Calculations on ZnBe3Te4 (P-43m) with r²SCAN yield a cell volume per atom of 24.1 Å3/atom. As measured, LiYF4 (I41/a) has a volume of 11.93 Å³/atom (diffraction). With r2SCAN0, we obtain for scheelite LiYF4 a cell volume per atom of 11.7 Å3/atom. Measurements on CsErCdTe3 (Cmcm) find a volume of 36.59 Å³/atom (293 K, diffraction). Calculations on CsErCdTe3 (Cmcm) with r²SCAN yield a cell volume per atom of 37.9 Å3/atom. With r2SCAN+rVV10, we obtain for Sr2Au2Sn (P4/mbm) a cell volume per atom of 27.0 Å3/atom. With r²SCAN, we obtain for RhAu7 (Fm-3m) a cell volume per atom of 17.0 Å3/atom. With r²SCAN, we obtain for Pt6B (C2/c) a cell volume per atom of 14.4 Å3/atom. With r²SCAN, we obtain for KMgAsO4 (R-3) a cell volume per atom of 14.9 Å3/atom. With r²SCAN, we obtain for Sc4Ga2O (I4/mmm) a cell volume per atom of 18.5 Å3/atom. With r²SCAN, we obtain for Sc4S3 (R-3m) a cell volume per atom of 19.0 Å3/atom. As measured, GeS2 (I-42d) has a volume of 22.88 Å³/atom (diffraction). Calculations on 1T-GeS2 with HSE06+D3 yield a cell volume per atom of 18.7 Å3/atom. Calculations on CsHg2Br4 (P-1) with r2SCAN+rVV10 yield a cell volume per atom of 34.7 Å3/atom. With r²SCAN, we obtain for ScMnSi (P-62m) a cell volume per atom of 16.5 Å3/atom. Calculations on Ba2Tm2Zn8O13 (Cm) with HSE yield a cell volume per atom of 14.1 Å3/atom. As measured, ZnTe (F-43m) has a volume of 28.08 Å³/atom (diffraction). Calculations on ZnTe with r2SCAN+rVV10 yield a cell volume per atom of 28.1 Å3/atom. Calculations on Cs2Zr(BO3)2 (R-3m) with optB86b-vdW yield a cell volume per atom of 15.4 Å3/atom. Calculations on Cu2CdSnTe2S2 (Fmm2) with r2SCAN+rVV10 yield a cell volume per atom of 25.1 Å3/atom. Calculations on Ca2HfN2 (P-3m1) with r2SCAN+rVV10 yield a cell volume per atom of 16.8 Å3/atom. With HSE06+D3, we obtain for chalcopyrite ZnSnP2 (I-42d) a cell volume per atom of 21.9 Å3/atom. Calculations on ordered Ta2Se0.5S0.5 (P4mm) with vdW-DF-cx yield a cell volume per atom of 17.4 Å3/atom. Calculations on CoNiSi4 (R-3m) with r²SCAN yield a cell volume per atom of 12.6 Å3/atom. Calculations on CaZnO2 (Pnma) with r²SCAN yield a cell volume per atom of 11.9 Å3/atom. When ScNi2 (Fd-3m) is measured, the volume is 13.84 Å³/atom (diffraction). With r²SCAN, we obtain for ScNi2 (Fd-3m) a cell volume per atom of 13.4 Å3/atom. As measured, BaZn(BO3)F (P-6) has a volume of 13.59 Å³/atom (diffraction). Calculations on BaZn(BO3)F (P-6) with r²SCAN yield a cell volume per atom of 13.6 Å3/atom. When Zr5Si3 (P63/mcm) is measured, the volume is 18.71 Å³/atom (diffraction). Calculations on Zr5Si3 (I4/mcm) with r²SCAN yield a cell volume per atom of 19.0 Å3/atom. Calculations on LaAu9Zn3 (C2/m) with r²SCAN yield a cell volume per atom of 18.2 Å3/atom. With r²SCAN, we obtain for Fe9ZnGe2 (I4/mmm) a cell volume per atom of 12.1 Å3/atom. Calculations on Ti2Pt3 (Cmcm) with r²SCAN yield a cell volume per atom of 15.6 Å3/atom. Calculations on Y6C2N (C2/m) with r²SCAN yield a cell volume per atom of 22.4 Å3/atom. As measured, ZnO (P63mc) has a volume of 11.90 Å³/atom (293 K, diffraction). With r²SCAN, we obtain for ZnO (F-43m) a cell volume per atom of 11.8 Å3/atom. Experiment gives Li2Ca2Ta3O10 (I4/mmm) a volume of 11.85 Å³/atom (diffraction). With r²SCAN, we obtain for Li2Ca2Ta3O10 (I4/mmm) a cell volume per atom of 12.0 Å3/atom. With rev-vdW-DF2, we obtain for Nb3Se2 (I4/mmm) a cell volume per atom of 19.5 Å3/atom. Calculations on SrCl4 (P-1) with r²SCAN yield a cell volume per atom of 29.6 Å3/atom.